Within PET-OMat-S (machine-learned potential), Si₅C (P3m1) is found to have a volume of 16.8 Å³ per atom.

Within r²SCAN, Ca₂VN₃ (C2/c) is found to have a calculated smallest direct gap of 1.122 eV.

Within WC, K₂PdH₆ (Fm-3m) is found to have an electron effective mass of 0.59 electron masses.

Within WC, α-germanium(II) telluride (R3m) (under uniaxial strain of -0.5% in the [1-100] direction) is found to have an energy relative to the unstrained cell of 0.161 meV/atom and a uniaxial stress, positive in tension of -0.392 GPa.

InAl6P4Sb3 (Cm) was studied in TASK (remark: doubtful), where its hole mass (harmonic mean over directions) equals 0.363 m_e.

MgY₂Ni (Cmmm) was studied in MACE-MPA-0 (machine-learned potential), where its volume equals 23.6 Å³ per atom.

Within r²SCAN, Sc6SiGeC2 (Fm-3m) (+1.6% biaxial strain in the (001) plane) is found to have a density of 3.677 g/cm³, a mean distance to the nearest neighbour of 2.410 Å, a shortest distance from Si to its first shell of neighbours of 3.148 Å, a longest distance from Si to its first shell of neighbours of 3.179 Å and a strain normal to the (001) plane of -0.436 %.

3C-SiC (F-43m) (+0.5% biaxial strain in the (110) plane) was studied in PBEsol+D3, where its energy relative to the unstrained cell equals 0.925 meV/atom and its mean in-plane stress, positive in tension equals 2.793 GPa.

Sc₆WO₁₂ (R-3) (keeping the Ti₆WO₁₂ lattice) was studied in PBEsol (remark: without LO-TO splitting), where its highest zone-center phonon equals 917 cm⁻¹.

WSiGe (P3212) was studied in HSE06, where its calculated smallest direct gap equals 0.901 eV, its hole mass (harmonic mean over directions) equals 0.451 m_e, its shear modulus (Hill average) equals 143.6 GPa, its Young's modulus (Hill average) equals 354.2 GPa, its elastic constant C11 equals 408.8 GPa and its elastic constant C12 equals 81.21 GPa.

Within PBEsol, SrMgAu₂Ga₂ (P-3m1) is found to have a bulk modulus of 70 GPa.

Mg3SSe2 (Immm) (+2% biaxial strain in the (001) plane, other dimensions held) was studied in SOGGA11, where its energy relative to the unstrained cell equals 7.461 meV/atom and its mean in-plane stress, positive in tension equals 3.112 GPa.

Within MACE-MPA-0 (machine-learned potential), CaVMnP2 (I-4m2) (remark: doubtful: it relaxed to a cell whose proportions differ from the given one's by over 8%) is found to have a lowest optical phonon at the zone centre (negative if imaginary) of 130.1 cm⁻¹.

Within HSE06, Sr₃GaO (Pm-3m) is found to have a calculated band gap of 0.00 eV.

Within SCAN, Fr₂CuAgS₃O (Cm) (remark: doubtful: it includes the strain energy of another functional's geometry) is found to have an energy of mixing from Fr2CuAgO4 and Fr2CuAgS4 in the Amm2 structure of 24.81 meV/atom.

Mg2CdZnSe4 (P-4m2) (+2% biaxial strain in the (110) plane, other dimensions held) was studied in r²SCAN (remark: without LO-TO splitting), where its highest zone-center phonon equals 321 cm⁻¹.

ZrSnS2Te2 (P3m1) (+0.75% uniaxial strain along [11-20]) was studied in HISS, where its calculated band gap equals 0.00 eV.

ordered Rb₀.₂₅K₀.₇₅AgSe (I4mm) was studied in HSE06, where its volume equals 27.1 Å³ per atom.

ordered LuNiGe₀.₅Si₀.₅ (P-6m2) was studied in WC (remark: doubtful: it includes the strain energy of another functional's geometry), where its formation energy equals -0.80 eV per atom.

WRu2In (P4/mmm) was studied in PBEsol, where its bulk modulus equals 216 GPa.

As measured, Ba2As (I4/mmm) has a volume of 38.07 Å³/atom (diffraction). Ba₂As (I4/mmm) was studied in LDA, where its volume equals 34.3 Å³ per atom.

Within HSE06, BaCa2MgSi2O8 (P-3) is found to have a calculated band gap of 6.92 eV.

Within r2SCAN+D3(BJ), ZrSSe (R-3m) (on the lattice of PtSSe) (remark: without LO-TO splitting) is found to have a highest zone-center phonon of 372 cm⁻¹.

BiGaO₃ (Cm) (+2% (001) biaxial strain) was studied in r²SCAN, where its energy relative to the unstrained cell equals 6.143 meV/atom and its mean in-plane stress, positive in tension equals 3.692 GPa.